{"compound": "trigonal TaMoW2N4", "space_group": "No. 156", "method": "DFT-PBEsol", "lattice constant a [Å]": 2.846, "lattice constant c [Å]": 11.53, "density [g/cm³]": 14.38, "mean distance to the nearest neighbour [Å]": 2.160, "shortest distance from Ta to its first shell of neighbours [Å]": 2.229, "longest distance from Ta to its first shell of neighbours [Å]": 2.258}
{"compound": "CePdGa6", "space_group": "P4/mmm", "experiment": "a = 4.345, c = 7.917 Å (layered tetragonal, single crystal X-ray diffraction)", "method": "DFT-PBE", "lattice constant a [Å]": 4.397, "lattice constant c [Å]": 7.920, "density [g/cm³]": 7.212, "mean distance to the nearest neighbour [Å]": 2.634}
{"compound": "monoclinic GaIn4PSb4", "space_group": "No. 8", "system": "-1% biaxial strain in the (010) plane", "method": "DFT-PBE", "lattice constant a [Å]": 14.89, "lattice constant b [Å]": 4.570, "lattice constant c [Å]": 10.99, "density [g/cm³]": 5.360, "mean distance to the nearest neighbour [Å]": 2.676, "shortest distance from Sb to its first shell of neighbours [Å]": 2.668}
{"compound": "orthorhombic VFeLiO4", "space_group": "No. 63", "method": "PBE+U", "lattice constant a [Å]": 5.859, "lattice constant b [Å]": 8.676, "lattice constant c [Å]": 6.345}
{"compound": "hexagonal Sn6Re6Lu", "space_group": "No. 191", "system": "-1.2% biaxial strain in the (0001) plane", "method": "DFT-PBEsol", "lattice constant a [Å]": 5.398, "lattice constant c [Å]": 9.360, "density [g/cm³]": 14.09, "mean distance to the nearest neighbour [Å]": 2.789, "shortest distance from Lu to its first shell of neighbours [Å]": 3.117, "longest distance from Lu to its first shell of neighbours [Å]": 3.548}
{"compound": "tetragonal HfTiCN", "space_group": "No. 123", "method": "DFT-PBE", "lattice constant a [Å]": 3.137, "lattice constant c [Å]": 4.493, "density [g/cm³]": 9.476, "mean distance to the nearest neighbour [Å]": 2.219, "shortest distance from Ti to its first shell of neighbours [Å]": 2.219, "longest distance from Ti to its first shell of neighbours [Å]": 2.246}
{"compound": "monoclinic ordered InP0.375As0.625", "space_group": "No. 6", "system": "Pm order with 46% unlike pairs", "method": "DFT-r2SCAN", "lattice constant a [Å]": 7.384, "lattice constant b [Å]": 4.266, "lattice constant c [Å]": 14.15, "density [g/cm³]": 5.245, "mean distance to the nearest neighbour [Å]": 2.590, "β of the conventional cell [°]": 100.1}
{"compound": "rhombohedral ScYN2", "space_group": "No. 166", "method": "DFT-PBEsol", "lattice constant a [Å]": 3.301, "lattice constant c [Å]": 16.16, "density [g/cm³]": 5.289, "mean distance to the nearest neighbour [Å]": 2.311}
{"compound": "trigonal Sb2PI", "space_group": "No. 156", "method": "r2SCAN+D3(BJ)", "lattice constant a [Å]": 3.958, "lattice constant c [Å]": 25.18, "density [g/cm³]": 5.854, "mean distance to the nearest neighbour [Å]": 2.873, "shortest distance from Sb to its first shell of neighbours [Å]": 2.645, "longest distance from Sb to its first shell of neighbours [Å]": 3.287}
{"compound": "tetragonal NbZrN2", "space_group": "No. 123", "system": "+0.5% biaxial strain in the (001) plane", "method": "DFT-PBEsol", "lattice constant a [Å]": 3.172, "lattice constant c [Å]": 4.453, "density [g/cm³]": 7.861, "mean distance to the nearest neighbour [Å]": 2.226, "shortest distance from Zr to its first shell of neighbours [Å]": 2.226, "longest distance from Zr to its first shell of neighbours [Å]": 2.243}
{"compound": "trigonal ZnMg2O3", "space_group": "No. 156", "system": "-0.8% biaxial strain in the (0001) plane", "method": "DFT (LDA)", "lattice constant a [Å]": 3.213, "lattice constant c [Å]": 15.31, "density [g/cm³]": 3.930, "mean distance to the nearest neighbour [Å]": 1.947, "shortest distance from O to its first shell of neighbours [Å]": 1.937, "longest distance from O to its first shell of neighbours [Å]": 1.966}
{"compound": "monoclinic Sn2CuAg5", "space_group": "No. 6", "method": "DFT-PBE", "lattice constant a [Å]": 5.150, "lattice constant b [Å]": 4.809, "lattice constant c [Å]": 6.029, "density [g/cm³]": 9.345, "mean distance to the nearest neighbour [Å]": 2.910, "β of the conventional cell [°]": 90.26}